[r2SCAN meta-GGA] AlGa4BN6 [R3, #146]: static εr = 9.9
[DFT (PBEsol)] Cs5AgO2Te [P4/mmm] (remark: without LO-TO splitting): maximum zone-center phonon frequency (no LO-TO splitting) = 514 cm⁻¹
[DFT (PBEsol)] BiAuOTe [Cmme, #67], at a pressure of 4.5 GPa (remark: without LO-TO splitting): maximum zone-center phonon frequency (no LO-TO splitting) = 394 cm⁻¹
[DFT (PBEsol)] Ag2MgI4 (silver magnesium iodide) [P-42m, #111]: single-crystal elastic constant C13 = 14.36 GPa, single-crystal elastic constant C33 = 19.19 GPa, single-crystal elastic constant C44 = 9.71 GPa, ν (Hill average) = 0.337, polycrystalline longitudinal sound velocity = 2.193 km/s, polycrystalline shear wave velocity = 1.088 km/s
[r2SCAN meta-GGA] In3Ga3AlP7 [R3m] (remark: without LO-TO splitting): maximum zone-center phonon frequency (no LO-TO splitting) = 449 cm⁻¹
[DFT (PBEsol)] YAuSe2 [R-3m]: lowest q = 0 optical phonon frequency ν_opt (minus sign if imaginary) = 50.49 cm⁻¹, mean electronic dielectric constant ε∞ = 7.026, zero-frequency electronic refractive index (directional average) = 2.651, birefringence (ne − no) = 0.498
[r2SCAN meta-GGA] Bi2Sb2S3Se3 [R3m, #160]: electron effective mass m* = 0.22 m_e
[HSE06 hybrid DFT] BeZnS2 [Pmc21]: enthalpy of formation = -1.03 eV per atom
[mBJ] Ba4CaTe5 [I4/mmm], +2.4% biaxial strain in the (110) plane, other dimensions held: calculated VBM–CBM gap = 2.28 eV
[HSE06 hybrid DFT] Zn5S3Te2 [C2], +3% uniaxial strain along [010]: calculated VBM–CBM gap = 2.38 eV
[r2SCAN meta-GGA] TaNbAs2O10 [Amm2], on the lattice of TaNbV2O10 (remark: without LO-TO splitting): maximum zone-center phonon frequency (no LO-TO splitting) = 973 cm⁻¹
[r2SCAN meta-GGA] Cu2Al2Se3Te [C2]: static εr = 9.3
[PET-OMat-S (machine-learned potential)] Ca2CrSbO6 [C2/m]: average volume per atom = 12.0 Å3/atom
[r2SCAN-L] LaAg2Zn2 [Fmmm]: D(E) averaged from about 0.4 eV below to about 0.4 eV above EF = 0.715 states/eV per atom
[r2SCAN meta-GGA] PbSi5 [C2/m], +2.4% biaxial strain in the (001) plane, other dimensions held: average nearest-neighbour interatomic distance = 2.424 Å, smallest first-neighbour distance of lead = 2.657 Å, distance from Pb to its farthest first-shell neighbor = 2.697 Å
[r2SCAN meta-GGA] Al2MgO4 spinel, [110] axis strained uniaxially by +0.8% (remark: without LO-TO splitting): maximum zone-center phonon frequency (no LO-TO splitting) = 772 cm⁻¹; vs observed: unstrained Al2MgO4 (cubic spinel, Fd-3m): highest zone-centre phonon = 768 cm⁻¹ (single crystal, confocal Raman)
[r2SCAN meta-GGA] Ti2TaVC4 (titanium tantalum vanadium carbide) [P2/m, #10]: average volume per atom = 10.1 Å3/atom
[rVV10] Si2S3 [R-3m, #166]: average volume per atom = 18.1 Å3/atom
[rVV10] Sc4Se3SCl4 [Fmm2, #42], under biaxial strain of -1% in the (001) plane: energy difference ΔE with respect to the unstrained lattice = 1.952 meV/atom, avg. in-plane stress (+ = tension) = -1.293 GPa
[PET-OMAD-S (machine-learned potential)] Ag2Se [P212121]: bulk elastic modulus = 75 GPa
[DFT (PBEsol)] ZrSnNi4 [F-43m], at 2.5 GPa: average volume per atom = 13.1 Å3/atom
[DFT (PBEsol)] B3Al4P3As4 [R3m]: mh* (harmonic average over directions) = 0.298 m_e, shear modulus (VRH average) = 56.74 GPa, Young's modulus E in the Hill approximation = 141.6 GPa, single-crystal elastic constant C11 = 166.1 GPa, single-crystal elastic constant C12 = 47.11 GPa
[optB88-vdW] rock-salt ScN, under biaxial strain of -3% in the (110) plane: average volume per atom = 10.9 Å3/atom; vs observed: unstrained ScN (Fm-3m): volume = 10.94 Å³/atom (diffraction)
[HSE06 hybrid DFT] MnCo5 [P-62m] (remark: doubtful: it relaxed to a cell whose proportions differ from the given one's by over 8%): net magnetization = 2.34 μB/atom
[HISS] TaNbAl6 [P4/mmm], on the lattice of TaNbW6: D(E) averaged from about 0.2 eV below to about 0.2 eV above EF = 0.796 states/eV per atom
[vdW-DF3-opt1] Ta-Pt-Al compound TaPt2Al [P4/mmm, #123]: average volume per atom = 15.2 Å3/atom
[DFT-LDA] Ni3AgN (nickel silver nitride) [Pm-3m, #221], under biaxial strain of -1.5% in the (001) plane: average volume per atom = 10.2 Å3/atom
[rMS-RPBEl] Rb2MnI4 [I4/mmm], -2.25% biaxial strain in the (001) plane: net magnetization = 0.00 μB/atom
[DFT (PBEsol)] Ge5SSe4 [I4/mmm, #139]: enthalpy of formation = -0.24 eV per atom
[PET-OMat-S (machine-learned potential)] Cd5Mg3S5Te3 [P3m1, #156]: average volume per atom = 28.7 Å3/atom
[HSE06+D3(BJ)] BiSbTe [C2/m, #12], at a pressure of 1 GPa (remark: without LO-TO splitting): maximum zone-center phonon frequency (no LO-TO splitting) = 149 cm⁻¹
[r2SCAN meta-GGA] TaRb3Se2Po2 [Fmm2, #42]: average volume per atom = 41.9 Å3/atom